First-principles data

| Formula | Symmetry | Method | Result | experiment |
|---|---|---|---|---|
| Cd2SiO4 | Fddd | r²SCAN | ρ 6.009 g/cm3; ⟨d_NN⟩ 1.799 Å; unit-cell parameter a 6.014 Å; cell parameter along the b axis 9.815 Å; lattice parameter c 11.87 Å; average nearest-neighbor distance at the 6-coordinate Cd site 2.341 Å | a = 6.011 Å (single crystal, single-crystal X-ray diffraction, on the paper's own axes) |
| BaSr5Ga6 | Cm | r²SCAN | ρ 3.928 g/cm3; ⟨d_NN⟩ 2.944 Å; unit-cell parameter a 7.557 Å; cell parameter along the b axis 13.07 Å; lattice parameter c 8.853 Å; β angle of the conventional unit cell 106.1 degrees | - |
| Ti2GaP | Cmcm | r²SCAN | ρ 5.108 g/cm3; ⟨d_NN⟩ 2.417 Å; unit-cell parameter a 3.631 Å; cell parameter along the b axis 19.38 Å; lattice parameter c 3.631 Å; average Ti-site bond length (first coordination sphere) 2.603 Å | - |
| K2AlGaSe4 | I-4 | r²SCAN | ρ 3.543 g/cm3; ⟨d_NN⟩ 2.614 Å; unit-cell parameter a 7.245 Å; lattice parameter c 8.765 Å; Ga–neighbour distance averaged over the 4 closest atoms 2.419 Å; Al–neighbour distance averaged over the 4 closest atoms 2.394 Å | - |
| SnSiGe5C | Pm | r²SCAN | ρ 5.256 g/cm3; ⟨d_NN⟩ 2.247 Å; unit-cell parameter a 6.340 Å; cell parameter along the b axis 3.833 Å; lattice parameter c 6.786 Å; β angle of the conventional unit cell 90.22 degrees | - |
| ZrGe2CuN | P4/mmm | r²SCAN | ρ 6.689 g/cm3; ⟨d_NN⟩ 2.311 Å; unit-cell parameter a 4.281 Å; lattice parameter c 4.255 Å; average nearest-neighbor distance at the 2-coordinate Ge site 2.140 Å | - |
| VTi3Si2Ge2 | Pmmm | r²SCAN | ρ 5.552 g/cm3; ⟨d_NN⟩ 2.575 Å; unit-cell parameter a 3.580 Å; cell parameter along the b axis 4.432 Å; lattice parameter c 7.465 Å; average nearest-neighbor distance at the 12-coordinate V site 2.764 Å | - |
| Li3H2F | Immm | r²SCAN | ρ 1.436 g/cm3; ⟨d_NN⟩ 1.998 Å; unit-cell parameter a 2.830 Å; cell parameter along the b axis 4.012 Å; lattice parameter c 8.523 Å; average nearest-neighbor distance at the 6-coordinate Li site 2.005 Å | - |
| SrTiCl6 | R-3m | r²SCAN | ρ 2.208 g/cm3; ⟨d_NN⟩ 2.425 Å; unit-cell parameter a 11.18 Å; lattice parameter c 7.263 Å; average Cl-site bond length (first coordination sphere) 2.351 Å | - |
| Ge2BiSbSe6 | R3 | r²SCAN+D3(BJ) | ρ 5.776 g/cm3; ⟨d_NN⟩ 2.485 Å; unit-cell parameter a 6.819 Å; lattice parameter c 20.34 Å; Bi–neighbour distance averaged over the 6 closest atoms 2.974 Å; Sb–neighbour distance averaged over the 6 closest atoms 2.917 Å | - |
| Y5SbAs4 | Immm | r²SCAN | ρ 5.588 g/cm3; ⟨d_NN⟩ 2.915 Å; unit-cell parameter a 4.162 Å; cell parameter along the b axis 5.918 Å; lattice parameter c 20.90 Å; average nearest-neighbor distance at the 6-coordinate Y site 2.953 Å | - |
| ZnGa3Si4 | Imm2 | PBEsol | ρ 4.886 g/cm3; ⟨d_NN⟩ 2.575 Å; unit-cell parameter a 5.305 Å; cell parameter along the b axis 8.452 Å; lattice parameter c 5.865 Å; average Si-site bond length (first coordination sphere) 2.909 Å | - |
| GaAlB2P4 | Amm2 | r²SCAN | ρ 3.194 g/cm3; ⟨d_NN⟩ 2.115 Å; unit-cell parameter a 3.488 Å; cell parameter along the b axis 6.970 Å; lattice parameter c 10.36 Å; average nearest-neighbor distance at the 4-coordinate P site 2.178 Å | - |
| NaGaS2 | I4/mcm | r²SCAN | ρ 2.977 g/cm3; ⟨d_NN⟩ 2.433 Å; unit-cell parameter a 7.508 Å; lattice parameter c 6.207 Å; Na–neighbour distance averaged over the 6 closest atoms 2.914 Å | - |
| Mg2La2CuAgP4 | Cm | HSE06 | ρ 4.830 g/cm3; ⟨d_NN⟩ 2.612 Å; unit-cell parameter a 15.69 Å; cell parameter along the b axis 4.216 Å; lattice parameter c 7.302 Å; β angle of the conventional unit cell 117.7 degrees | - |
| Na3RbAg2Bi2 | Pm | HSE06 | ρ 5.214 g/cm3; ⟨d_NN⟩ 3.093 Å; unit-cell parameter a 6.164 Å; cell parameter along the b axis 5.972 Å; lattice parameter c 6.962 Å; β angle of the conventional unit cell 101.7 degrees | - |
| Ca3VO4 | P2/c | HSE06 | ρ 3.853 g/cm3; ⟨d_NN⟩ 2.279 Å; unit-cell parameter a 5.695 Å; cell parameter along the b axis 6.605 Å; lattice parameter c 5.718 Å; β angle of the conventional unit cell 109.5 degrees | - |
| MgPd2Al | Fm-3m | r²SCAN | ρ 7.393 g/cm3; ⟨d_NN⟩ 2.681 Å; unit-cell parameter a 6.191 Å; average nearest-neighbor distance at the 8-coordinate Al site 2.681 Å | - |
| Cs2Na2OI2 | I4/mmm | r²SCAN | ρ 3.916 g/cm3; ⟨d_NN⟩ 2.875 Å; unit-cell parameter a 5.174 Å; lattice parameter c 18.43 Å; Na–neighbour distance averaged over the 2 closest atoms 2.587 Å | - |
| WTi2MoC4 | R3m | r²SCAN | ρ 8.600 g/cm3; ⟨d_NN⟩ 2.162 Å; unit-cell parameter a 3.056 Å; lattice parameter c 30.33 Å; average nearest-neighbor distance at the 6-coordinate Mo site 2.186 Å | - |
| YAgO | P4/nmm | r²SCAN | ρ 6.399 g/cm3; ⟨d_NN⟩ 2.433 Å; unit-cell parameter a 3.841 Å; lattice parameter c 7.486 Å; average nearest-neighbor distance at the 4-coordinate Y site 2.217 Å | - |
| RbNaAg2Se2 | P-3m1 | HSE06 | ρ 5.114 g/cm3; ⟨d_NN⟩ 2.881 Å; unit-cell parameter a 4.555 Å; lattice parameter c 8.712 Å; average nearest-neighbor distance at the 12-coordinate Rb site 3.671 Å | - |
| HfRhIrSn | F-43m | PBEsol | ρ 14.67 g/cm3; ⟨d_NN⟩ 2.792 Å; unit-cell parameter a 6.449 Å; average nearest-neighbor distance at the 8-coordinate Ir site 2.792 Å | - |
| InAl3As2P2 | P3m1 | r²SCAN | ρ 3.684 g/cm3; ⟨d_NN⟩ 2.419 Å; unit-cell parameter a 4.010 Å; lattice parameter c 13.19 Å; average nearest-neighbor distance at the 4-coordinate As site 2.481 Å | - |
| MgNiSc2 | P4/mmm | r²SCAN | ρ 3.820 g/cm3; ⟨d_NN⟩ 2.902 Å; Mg–neighbour distance averaged over the 8 closest atoms 2.902 Å; Ni–neighbour distance averaged over the 8 closest atoms 2.902 Å | - |
| AgGaSn | Fmmm | r²SCAN | ρ 7.752 g/cm3; ⟨d_NN⟩ 2.822 Å; unit-cell parameter a 5.606 Å; cell parameter along the b axis 9.494 Å; lattice parameter c 9.541 Å; average nearest-neighbor distance at the 10-coordinate Ag site 2.899 Å | - |
| Cs2AuBr | R3m | HSE06 | ρ 4.483 g/cm3; ⟨d_NN⟩ 3.687 Å; unit-cell parameter a 5.089 Å; lattice parameter c 26.88 Å; average nearest-neighbor distance at the 6-coordinate Br site 3.685 Å | - |
| MgSnBi2 | I-42d | r²SCAN | ρ 6.175 g/cm3; ⟨d_NN⟩ 2.896 Å; unit-cell parameter a 6.732 Å; lattice parameter c 13.31 Å; average nearest-neighbor distance at the 4-coordinate Mg site 2.887 Å | - |
| ZnTa2O6 | C2/m | r²SCAN | ρ 7.904 g/cm3; ⟨d_NN⟩ 1.871 Å; unit-cell parameter a 9.814 Å; cell parameter along the b axis 3.780 Å; lattice parameter c 6.500 Å; β angle of the conventional unit cell 114.2 degrees | - |
| CdBe4S4Se | I-4m2 | r²SCAN | ρ 3.506 g/cm3; ⟨d_NN⟩ 2.180 Å; unit-cell parameter a 3.581 Å; lattice parameter c 26.28 Å; average nearest-neighbor distance at the 4-coordinate Be site 2.159 Å | - |
| Zr4ZnC2Sb | P-6m2 | PBEsol | ρ 7.031 g/cm3; ⟨d_NN⟩ 2.466 Å; unit-cell parameter a 3.340 Å; lattice parameter c 14.09 Å; average nearest-neighbor distance at the 12-coordinate Zn site 3.148 Å | - |
| Sc2RuIr | Fm-3m | r²SCAN | ρ 9.664 g/cm3; ⟨d_NN⟩ 2.776 Å; unit-cell parameter a 6.410 Å; average nearest-neighbor distance at the 8-coordinate Ir site 2.776 Å | - |